{"formula": "HfSSe", "sg": "P3m1", "xc": "PET-MAD-S 1.6+D3(BJ) (machine-learned potential)", "E_form [eV/atom]": -1.7}
{"formula": "ZnSiCl6", "sg": "R-3, rhombohedral", "xc": "PW91", "remark": "doubtful: it includes the strain energy of another functional's geometry", "E_form [eV/atom]": -1.0}
{"formula": "HfZrTiN3", "sg": "Imm2, orthorhombic", "xc": "PBEsol", "E_form [eV/atom]": -1.9}
{"formula": "Ti4CN3", "sg": "C2/m", "xc": "SevenNet-0 (machine-learned potential)", "E_form [eV/atom]": -1.6}
{"formula": "β-Si3N4", "sg": "P6_3/m, hexagonal", "xc": "PBEsol", "E_form [eV/atom]": -1.3, "observed": "formation enthalpy = -828 kJ/mol (powder, 298.15 K, fluorine combustion calorimetry)"}
{"formula": "Ti3SiC4", "sg": "P-43m, cubic", "xc": "PBEsol", "E_form [eV/atom]": 0.0}
{"formula": "InGaSSe", "sg": "Cm, monoclinic", "xc": "PBE+D3(BJ)", "E_form [eV/atom]": -0.6}
{"formula": "ScBiO3", "sg": "R3c, rhombohedral", "xc": "MACE-MPA-0 (machine-learned potential)", "E_form [eV/atom]": -2.5}